| formula | symmetry | system | functional | remark | result | lab value |
|---|---|---|---|---|---|---|
| cotunnite-type Br2Pb | Pnma | pressurized to 4 GPa | DFT (r2SCAN) | - | longest distance from Pb to its first shell of neighbours 3.149 Å; change in volume -11.65 % | - |
| ClF2K | R-3m | - | DFT (PBEsol) | - | electron effective mass 1.28 m_e | - |
| La4SnSe3 | I4/mmm | +1.6% uniaxial strain along [100] | r2SCAN+SOC | - | density of states within about 0.2 eV of the Fermi level 0.445 states/eV per atom | - |
| AuPt | P-6m2 | - | DFT (r2SCAN) | without LO-TO splitting | highest zone-center phonon 125 cm-1 | - |
| HgPSb | Cm | uniaxial strain ε = +1.6% along [010] | r2SCAN+D3(BJ) | - | calculated band gap 0.00 eV | - |
| CdF6Si | R-3 | - | PET-MAD-S 1.6 (machine-learned potential) | - | bulk modulus 27 GPa | - |
| K2BaSnI6 | R3 | +1.6% uniaxial strain along [11-20] | DFT (r2SCAN) | - | lowest optical phonon at the zone centre (negative if imaginary) 28.91 cm⁻¹ | - |
| Co2N | Pnnm | +5.4% shear, axes [001] and [100] | DFT (r2SCAN) | - | mean distance to the nearest neighbour 1.862 Å; shortest distance from Co to its first shell of neighbours 1.862 Å; longest distance from Co to its first shell of neighbours 1.898 Å | - |
| AsLa2Te | P4/mmm | keeping the La2AsSe lattice | DFT (r2SCAN) | without LO-TO splitting | highest zone-center phonon 204 cm-1 | - |
| Ca2NiRhZn | Imm2 | pressurized to 3 GPa | PET-OMat-S (machine-learned potential) | - | volume 19.1 Å³/atom | - |
| BaBrI | F-43m | - | r2SCAN+D3(BJ) | - | highest zone-centre vibration of the computed cell 103.4 cm⁻¹; energy of mixing from BaI2 and BaBr2 in the Fm-3m structure 28.99 meV/atom | - |
| BiBrCaS2 | C2/m | - | WC | - | electron effective mass 0.35 m_e | - |
| Na2Pt2P2S7O | Cm | - | DFT (PBEsol) | - | volume 22.4 Å³/atom | - |
| Au4S4Zr | I-42m | - | DFT (LDA) | - | calculated band gap 0.00 eV | - |
| NaCuSe | P63/mmc | - | hybrid DFT (HSE06) | - | calculated band gap 1.14 eV | - |
| BiNiTe | Pmn21 | - | DFT (PBEsol) | - | lowest optical phonon at the zone centre (negative if imaginary) 67.38 cm⁻¹ | - |
| AlHPRb | P63mc | - | optPBE-vdW | - | calculated smallest direct gap 2.657 eV | - |
| La3Rb3S3SeTe2 | Cm | - | DFT (r2SCAN) | doubtful | electron effective mass 0.68 m_e | - |
| MgHgS2 | P-4m2 | - | PET-OMat-S (machine-learned potential) | - | volume 24.9 Å³/atom | - |
| CaZnPH | R-3m | - | PET-MAD-S 1.6 (machine-learned potential) | - | volume 16.6 Å³/atom | - |
| CsGaSe2 | C2 | - | DFT (LDA) | doubtful | hole mass (harmonic mean over directions) 0.709 m_e | - |
| MgNa2Se4Si | I-42m | keeping the MgAg2SiSe4 lattice | DFT (r2SCAN) | - | calculated smallest direct gap 2.571 eV | - |
| Pt2CuSi | P4/mmm | - | AM05 | - | density of states within about 0.2 eV of the Fermi level 0.360 states/eV per atom; mean Fermi velocity 6.166 10⁵ m/s | - |
| MnO2 | Pnnm | pressurized to 4.5 GPa | MACE-MPA-0 (machine-learned potential) | doubtful; without LO-TO splitting | highest zone-center phonon 663 cm-1 | MnO2 (lambda, delithiated spinel, Fd-3m) at ambient pressure: highest zone-centre phonon = 640 cm⁻¹ (powder, ex situ Raman mapping) |
| PtNi2Si | I4/mcm | - | PBEsol+DMFT | - | calculated band gap 0.00 eV | - |
| MnSiZn | I4/mmm | - | PET-OMat-S (machine-learned potential) | - | formation energy -0.09 eV/atom | - |
| Pb3SeSn2Te4 | I4mm | - | PET-OMAD-S (machine-learned potential) | without LO-TO splitting | highest zone-center phonon 113 cm-1 | - |
| Cr2Mn | Cmcm | +1.6% biaxial strain in the (010) plane | DFT (LDA) | - | calculated band gap 0.00 eV | - |
| CaIrSn | P4/nmm | pressurized to 4.5 GPa | DFT (r2SCAN) | - | volume 21.9 Å³/atom | - |
| AsB4PSb2 | R3m | - | DFT (PBEsol) | - | electron effective mass 0.32 m_e | - |
| FeV2 | P-3m1 | - | DFT (LDA) | - | formation energy -0.25 eV/atom | - |
| AlInSe2 | P-1 | - | DFT (r2SCAN) | - | calculated band gap 1.06 eV | - |